With HSE, we obtain for LaSc3GaN5 (R3m, No. 160) a theoretical band-gap energy of 0.82 eV.
Calculations on Mo7Ag (P4/mmm, No. 123) with GGA-PBEsol yield a lowest zone-center optical phonon frequency (negative if imaginary) of 97.90 cm^-1.
Calculations on Fe5Al4Si (P4/mmm, No. 123) (+3% equibiaxial strain in (110)) with PET-OMat-S (machine-learned potential) (remark: without LO-TO splitting) yield a highest optical phonon frequency at Γ of 354 cm^-1.
Calculations on Nowotny–Juza LiZnN with PET-MAD-S 1.6 (machine-learned potential) yield a cell volume per atom of 9.6 Å³/atom. When it is measured, the volume is 9.67 Å³/atom (diffraction).
With HSE, we obtain for CsNa4CuO2Se (P4/mmm, No. 123) a theoretical band-gap energy of 2.17 eV.
With HSE, we obtain for Rb2AuBr (R3m) (on the lattice of Rb2AuI) a theoretical minimum direct band gap of 3.505 eV.
With GGA-PBEsol, we obtain for Zn2Cd2SSe2Te (P1, No. 1) a formation enthalpy of -0.57 eV per atom.
Calculations on CdSe (P42/mnm) (+1.2% shear strain between [110] and [001]) with HSE12 yield a lowest zone-center optical phonon frequency (negative if imaginary) of 17.41 cm^-1.
Calculations on Ba2LuPO6 (Fm-3m, No. 225) with optPBE-vdW (remark: without LO-TO splitting) yield a highest optical phonon frequency at Γ of 717 cm^-1.
With r²SCAN, we obtain for Ag2CdGeSe2Te2 (C2, No. 5) (remark: without LO-TO splitting) a highest optical phonon frequency at Γ of 254 cm^-1.
Calculations on BaSnZnSb2 (Cmc21, No. 36) with GGA-PBEsol yield an electronic DOS in a window of about ±0.2 eV centered on the Fermi energy of 0.152 states/eV per atom.
With HSE, we obtain for SrMgCu2Hg2 (P-3m1, No. 164) a single-crystal elastic constant C33 of 64.59 GPa, a single-crystal elastic constant C44 of 15.19 GPa, a Poisson's ratio from the Hill-averaged bulk and shear moduli of 0.326, a longitudinal acoustic velocity (polycrystalline average) of 3.106 km/s, a polycrystalline shear wave velocity of 1.579 km/s and an elastic-constant Debye temperature TD of 187.3 K.
Calculations on Mo6B3C (Amm2) (-1.5% biaxial strain in the (001) plane) with HSE yield a cell volume per atom of 10.9 Å³/atom.
Calculations on Au2SnSb (R-3m) (-0.75% biaxial strain in the (11-20) plane) with HSE yield an electronic DOS in a window of about ±0.2 eV centered on the Fermi energy of 0.395 states/eV per atom and a mean Fermi velocity ⟨vF⟩ of 11.14 10⁵ m/s.
Calculations on Ge4As3PSe4 (P1) with LDA (remark: doubtful: it includes the strain energy of another functional's geometry) yield a GeAsSe–GePSe mixing energy (C2/m endmembers as reference) of 3.004 meV/atom.
Calculations on Hf3SnO8 (I-42m) with GGA-PBEsol yield a static dielectric constant of 78.1. Experimentally, Hf3SnO8 (alloy, Pbcn) has a static permittivity of 13 (dielectric measurement).